[CHGNet 0.3.0 (machine-learned potential)] Cs2KInI6 (#225): average volume per atom = 51.1 Å³/atom
[DFT (PBEsol)] TiNbO4 (I-4m2), +0.8% uniaxial strain along [110]: average volume per atom = 12.1 Å³/atom
[DFT (PBE)] CaLa2HfZn4 (#166), +1% uniaxial strain parallel to [0001]: average volume per atom = 23.7 Å³/atom
[MACE-MPA-0 (machine-learned potential)] CdMnTe2 (#164): average volume per atom = 27.1 Å³/atom
[PET-OMAD-S (machine-learned potential)] W2Rh2C (#166), (0001) plane strained biaxially by -0.75%: average volume per atom = 12.7 Å³/atom
[DFT (r2SCAN)] MnCoPdPt (Pmm2) (remark: not the ground state): average volume per atom = 14.1 Å³/atom
[PET-OMat-S (machine-learned potential)] P3Sb (#6) (remark: doubtful: it relaxed to a cell whose proportions differ from the given one's by over 8%): average volume per atom = 21.9 Å³/atom
[PET-OMAD-S (machine-learned potential)] VNbCO (R3m): average volume per atom = 10.1 Å³/atom
[MACE-MPA-0 (machine-learned potential)] B2 CoTi (#221): average volume per atom = 13.3 Å³/atom
[PET-OMAD-S (machine-learned potential)] ordered Mg0.5Cd0.5SnO3 (#146): average volume per atom = 12.1 Å³/atom
[DFT (r2SCAN)] rock-salt SnP (Fm-3m), -4.5% uniaxial strain along [001]: average volume per atom = 20.7 Å³/atom
[DFT (PBE)] GaAlNP (#8), (010) plane strained biaxially by -2%: average volume per atom = 15.1 Å³/atom
[PET-OMat-S (machine-learned potential)] Ga2AlNAs2 (#44): average volume per atom = 18.7 Å³/atom
[DFT (PBE)] Ba2BiTaO6 (R-3): average volume per atom = 16.1 Å³/atom
[SevenNet-l3i5 (machine-learned potential)] InAg2AsO4 (#121): average volume per atom = 17.0 Å³/atom
[PBE+D3(BJ)] ordered W0.5Mo0.5Se2 (#11), -1.2% uniaxial strain parallel to [100]: average volume per atom = 20.2 Å³/atom
[SevenNet-l3i5 (machine-learned potential)] YTiO3 (R-3c): average volume per atom = 11.8 Å³/atom [experimental value: YTiO3 (Pnma): volume = 11.47 Å³/atom (127 K, diffraction)]
[SevenNet-0 (machine-learned potential)] LiMg14Ti (#38): average volume per atom = 22.2 Å³/atom
[PBEsol+D3] ordered Mg0.25Zn0.75O (#156), (0001) plane strained biaxially by -0.8%: average volume per atom = 11.6 Å³/atom
[MACE-MPA-0 (machine-learned potential)] KLaCr2O6 (#123): average volume per atom = 11.9 Å³/atom
[rev-vdW-DF2] chromium disulfide (#227), initial space group Fd-3m: average volume per atom = 17.2 Å³/atom
[DFT (r2SCAN)] Ag6InSn (#123), (001) plane strained biaxially by -1.5%: average volume per atom = 18.5 Å³/atom
[DFT (r2SCAN)] Pr2PdO4 (I4/mmm): average volume per atom = 14.5 Å³/atom
[DFT (PBEsol)] CrTi3ZrN5 (#107), (001) plane strained biaxially by -2.4%: average volume per atom = 9.4 Å³/atom
[DFT (PBEsol)] AlNbC2 (#156): average volume per atom = 11.8 Å³/atom
[MACE-MPA-0 (machine-learned potential)] ordered Sn0.25Si0.75 (#115): average volume per atom = 24.0 Å³/atom
[DFT (PBE)] BaSrCaMgGe2O8 (#156): average volume per atom = 14.1 Å³/atom
[MACE-MPA-0 (machine-learned potential)] ZrTaC2 (Pmm2), -0.5% biaxial strain in the (010) plane: average volume per atom = 12.5 Å³/atom
[MACE-MPA-0 (machine-learned potential)] LaZn3Si2 (#191), starting from the P63/mcm structure: average volume per atom = 18.2 Å³/atom
[MACE-MPA-0 (machine-learned potential)] Mo4AlS8 (F-43m), -0.75% biaxial strain in the (001) plane: average volume per atom = 18.0 Å³/atom [experimental value: unstrained Mo4AlS8 (F-43m): volume = 17.65 Å³/atom (diffraction)]
[PET-MAD-S 1.6+D3(BJ) (machine-learned potential)] ordered CoGe0.5Si0.5 (#4), +2.4% uniaxial strain parallel to [001]: average volume per atom = 11.1 Å³/atom
[DFT (r2SCAN)] AgZn (#227): average volume per atom = 15.8 Å³/atom [experimental value: AgZn (Pm-3m): volume = 15.72 Å³/atom (diffraction)]